Computed values

DFT (PBEsol) predicts that CaIrO3 (Cmcm) has an electronic DOS in a window of about ±0.2 eV centered on the Fermi energy of 0.658 states/eV per atom.

DFT (PBE) gives IrCu5 (R-3m) an electronic DOS in a window of about ±0.2 eV centered on the Fermi energy of 0.629 states/eV per atom.

rSCAN gives IrMoO5 (Amm2) (ε_biax = -2.4% in the (001) plane) an electronic DOS in a window of about ±0.2 eV centered on the Fermi energy of 0.233 states/eV per atom.

DFT (r2SCAN) predicts that NaAlSi (P4/nmm) (uniaxial [001] strain of +1.5%) has an electronic DOS in a window of about ±0.2 eV centered on the Fermi energy of 0.104 states/eV per atom, a total energy per atom referenced to zero strain of 0.870 meV/atom and a uniaxial normal stress (compression negative) of 0.893 GPa.

DFT (PBEsol) gives Zr6NiZn (Pm-3) (uniaxial [111] strain of -0.8%) an electronic DOS in a window of about ±0.2 eV centered on the Fermi energy of 1.281 states/eV per atom, a total energy per atom referenced to zero strain of 0.047 meV/atom and a uniaxial normal stress (compression negative) of -0.119 GPa.

RPBE predicts that Hf4CN3 (Pm-3m) (P = 7.5 GPa) has an electronic DOS in a window of about ±0.2 eV centered on the Fermi energy of 0.259 states/eV per atom, a VRH shear modulus G of 185.3 GPa, an E_VRH of 456.6 GPa, an elastic stiffness constant C11 of 615.5 GPa, an elastic stiffness constant C12 of 117.6 GPa and an elastic stiffness constant C44 of 151.9 GPa.

DFT (PBEsol) predicts that HfNb3N4 (P-6m2) (ε_biax = -0.75% in the (10-10) plane) has an electronic DOS in a window of about ±0.2 eV centered on the Fermi energy of 0.185 states/eV per atom, a total energy per atom referenced to zero strain of 2.838 meV/atom and an average in-plane normal stress (+ tensile, − compressive) of -5.402 GPa.

AM05 gives TaSi3CGe3 (Pmm2) an electronic DOS in a window of about ±0.2 eV centered on the Fermi energy of 0.262 states/eV per atom.

DFT (PBEsol) predicts that InBAsSb (Pmm2) (+1% (001) biaxial strain, out-of-plane dimension fixed) has an electronic DOS in a window of about ±0.2 eV centered on the Fermi energy of 0.411 states/eV per atom, an average band velocity magnitude at E_F of 6.582 10⁵ m/s, a total energy per atom referenced to zero strain of 1.636 meV/atom and an average in-plane normal stress (+ tensile, − compressive) of 1.420 GPa.

WC gives a sheet of TaSe2 (-3% uniaxial strain along a shortest lattice vector) an electronic DOS in a window of about ±0.2 eV centered on the Fermi energy of 0.792 states/eV per atom.

RPBE predicts that AlB2-type CrB2 (P6/mmm) (at 4 GPa) has an electronic DOS in a window of about ±0.2 eV centered on the Fermi energy of 0.650 states/eV per atom, an average band velocity magnitude at E_F of 3.128 10⁵ m/s, a near-E_F spin polarization of 50.12 % and a maximum local spin moment of 1.626 μB. Experimentally, CrB2 (hexagonal C32 (AlB2-type), P6/mmm) at ambient pressure has an ordered moment of 0.5 μB (single crystal, for Cr, neutron scattering).

DFT (PBEsol) gives CoNi3Si4 (Pm) an electronic DOS in a window of about ±0.2 eV centered on the Fermi energy of 0.261 states/eV per atom.

TPSS predicts that MnFePtNi (Pmmm) (uniaxial [100] strain of -3%) has an electronic DOS in a window of about ±0.2 eV centered on the Fermi energy of 0.986 states/eV per atom, a near-E_F spin polarization of -54.78 % and a maximum local spin moment of 3.428 μB.

DFT (r2SCAN) gives HfTa3Si4 (Pm) an electronic DOS in a window of about ±0.2 eV centered on the Fermi energy of 0.454 states/eV per atom.

BLYP gives tantalum carbide (P6_3/mmc) an electronic DOS in a window of about ±0.2 eV centered on the Fermi energy of 0.445 states/eV per atom and an average band velocity magnitude at E_F of 6.030 10⁵ m/s.

DFT (LDA) gives PbGeSi6 (P3m1) an electronic DOS in a window of about ±0.2 eV centered on the Fermi energy of 0.162 states/eV per atom.